First-principles data

ordered Sn₀.₅Ge₀.₂₅Si₀.₂₅(11-20) slab (space group #160), hydrogen-terminated film, 8.6 Å thick by LDA => ionization energy 4.49 eV
InAs (space group Pa-3), (001) surface, 11.1 Å film by WC => ionization energy 4.71 eV; vs measured: InAs (F-43m): ionisation energy = 5.42 eV
ordered Hf₀.₂₅Ti₀.₇₅O₂ (space group #65) by PBEsol => lattice constant a 6.567 angstrom, unit-cell edge length b 6.609 angstrom, cell parameter along the c axis 6.042 angstrom
Al₂Cu(1 0 0) slab (space group #12), 8.0 Å thick by LDA (remark: doubtful: it includes the strain energy of another functional's geometry) => E_surf 1.27 J m-2
ordered ZnS₀.₈Se₀.₂(1 0 0) slab (space group #44), 3.8 Å thick by LDA => electron affinity (EA) 3.31 eV
In4GaP5 (space group Imm2) by PBEsol => cell volume per atom 24.2 Å³ per atom
CsLiCrO₄ (lithium cesium chromate) (space group #216) by PBE0 => calculated E_gap 5.03 eV
GaS (gallium monosulfide) (space group #187), 2D sheet, 2-layer-thick film by PBE+D3(BJ) => electron affinity (EA) 3.89 eV
TaW2CN2 (space group Amm2), (010) surface, 4.4 Å film by PBE => work function φ 4.50 eV
SrNdCrO4 (space group I4mm) by PBEsol => lattice constant a 3.807 angstrom, cell parameter along the c axis 12.19 angstrom, ρ 6.538 g/cm3, mean distance to the closest neighbouring atom 2.064 angstrom, mean interatomic distance between chromium and its 6 nearest neighbouring atoms 1.941 angstrom
CdZnAl3GaO8 (space group R3m) by LDA => cell volume per atom 10.0 Å³ per atom
Hf4C3N (space group R-3m), (11-20) surface, 6.5 Å film by PBEsol => work function φ 3.35 eV
FeCoB2 (space group Pmc21) by PBEsol => net spin moment 0.25 Bohr magnetons per atom
HfZr₂NbTi₄Si₈ (space group #25) by PBE (remark: doubtful: the cell and its end members may not have kept one structure) => E_mix (ref. Zr₃NbTi₄Si₈ and Hf₃NbTi₄Si₈, both Pmm2) 0.917 meV per atom
tetradymite (Bi₂Te₂S) by r²SCAN+D3(BJ) => directionally averaged hole effective mass (harmonic mean) 0.197 m_e
In4GaSb5 (space group Cm), (010) surface, 4.6 Å film by PET-MAD-S 1.6 (machine-learned potential) => E_surf 0.41 J m-2
pyrite-type palladium diselenide by rev-vdW-DF2 => calculated E_gap 0.00 eV; vs measured: PdSe2 (Pbca): band gap = 0.4 eV (powder, resistivity)
ScInO3 (space group R-3), (0001) surface, 14.2 Å film by PBEsol => ionization energy 6.19 eV
ordered Mg₀.₂₅Cd₀.₂₅Zn₀.₅O(11-20) slab (space group #156), 6.6 Å thick by LDA (remark: doubtful: it includes the strain energy of another functional's geometry) => E_surf 1.28 J m-2
ordered WS₀.₅Se₁.₅ (space group #12), 2D sheet, 2-layer-thick film by LDA => electron affinity (EA) 4.15 eV
MnCoPtNi (space group Imma) by SevenNet-0 (machine-learned potential) => bulk modulus B 159 GPa
ordered Sr₀.₅Ca₀.₅Hf₀.₅Zr₀.₅O₃ (space group #82) by MACE-MPA-0 (machine-learned potential) => formation enthalpy -3.45 eV atom⁻¹
In₄Ga₂P₃As₃ (space group #8) by PET-OMat-S+D3(BJ) (machine-learned potential) => isotropic shear modulus μ (Hill approximation) 30.86 GPa, Hill Young's modulus EH 79.35 GPa, Poisson's ratio (Hill) 0.285, Vickers hardness HV from an empirical formula 4.661 GPa, polycrystalline longitudinal sound velocity 4.516 km s⁻¹, polycrystalline shear wave velocity 2.475 km s⁻¹
wurtzite gallium(III) phosphide(11-20) slab, 9.7 Å thick by SevenNet-l3i5 (machine-learned potential) => E_surf 0.62 J m-2; vs measured: GaP (zinc-blende, F-43m): surface energy = 1.9 J/m² ((110) face)